Simulation summary

| Compound | Space group | System | Method | Remark | Result | lab value |
|---|---|---|---|---|---|---|
| MgPt4Zn3 | I4/mmm | +2.4% biaxial strain in the (100) plane | PBEsol | - | volume 15 Å³ per atom | - |
| monoclinic Sr2ZnO2I2 | C2/m, monoclinic | - | PBEsol | - | lattice constant a 11.69 Å; lattice constant b 4.127 Å; lattice constant c 8.293 Å; density 5.197 g/cm³; mean distance to the nearest neighbour 2.411 Å; β of the conventional cell 122.8 ° | - |
| orthorhombic PbCO3 | Pmmn, orthorhombic | - | LDA | - | volume 12 Å³ per atom | PbCO3 (Pnma): volume 13.54 Å³/atom (diffraction) |
| orthorhombic Ta9Cu | Cmmm, orthorhombic | at 1.5 GPa | PBEsol | - | volume 17 Å³ per atom | - |
| cubic MgO | Pm-3m, cubic | at 4 GPa | PBEsol | - | hole mass (harmonic mean over directions) 1.125 m_e | - |
| trigonal InGa5P2Sb4 | P3m1, trigonal | +1.5% (0001) biaxial strain | r2SCAN | - | volume 28 Å³ per atom | - |
| trigonal Cd3Hg2ZnTe6 | P3m1, trigonal | - | HSEsol | - | calculated band gap 0.7 eV | - |
| orthorhombic ZrScRu | Pmmm, orthorhombic | - | PET-OMat-S (machine-learned potential) | - | formation energy -0.4 eV per atom | - |
| KCN | R3m | at 10 GPa | HSE06 | - | calculated smallest direct gap 7.331 eV; hole mass (harmonic mean over directions) 3.195 m_e | - |
| CeFeSi | P4/nmm | - | PBEsol | - | largest spin moment on one atom 0.185 μB | - |
| Ag2AlGaO4 | P2/m | - | TASK | - | electron effective mass 0.47 electron masses | - |
| 87R-SiC | - | +1.6% (0001) biaxial strain | HSE06 | - | volume 11 Å³ per atom | unstrained SiC (R3m): volume 10.36 Å³/atom (diffraction) |
| UAs2O6 | P-3m1 | - | MS0 | doubtful | hole mass (harmonic mean over directions) 1.470 m_e | - |
| Cd3Zn2STe4 | Cm | - | GLLB-SC | - | calculated band gap 1.4 eV | - |
| monoclinic Pt4Ni5 | C2/m, monoclinic | spin-restricted | v2-sregTM | - | density of states within about 0.4 eV of the Fermi level 1.848 states/eV per atom | - |
| rhombohedral Ga6AlN6Sb | R3m, rhombohedral | - | PET-MAD-S 1.6 (machine-learned potential) | - | bulk modulus 115 GPa | - |
| tetragonal Na2FeH4 | I4/mmm, tetragonal | - | PBEsol | - | elastic constant C44 27.43 GPa | - |
| Sr2NiO3F | P4/nmm | - | HSE06 | - | formation energy -2.5 eV per atom | - |
| trigonal NbVS2Se2 | P-3m1, trigonal | - | LDA | doubtful; without LO-TO splitting | highest zone-center phonon 420 cm⁻¹ | - |
| rhombohedral HfCoNiSi3 | R3m, rhombohedral | +1% (0001) biaxial strain | PET-OMat-S (machine-learned potential) | - | volume 15 Å³ per atom | - |
| CrPt7 | I4/mmm | +3% uniaxial strain along [001], other dimensions held | r2SCAN | doubtful | energy relative to the unstrained cell 13.79 meV/atom | - |
| trigonal TiMo2S8 | P-3m1, trigonal | - | GFN1-xTB (tight binding) | - | lowest optical phonon at the zone centre (negative if imaginary) 52.29 cm⁻¹ | - |
| rhombohedral CoAg | R-3m, rhombohedral | at 4 GPa | HSE06 | - | density of states within about 0.2 eV of the Fermi level 0.460 states/eV per atom; spin polarisation near the Fermi level -53.63 %; largest spin moment on one atom 2.194 μB | - |
| rhombohedral TaMo2C2 | R-3m, rhombohedral | - | HISS | - | calculated band gap 0.0 eV | - |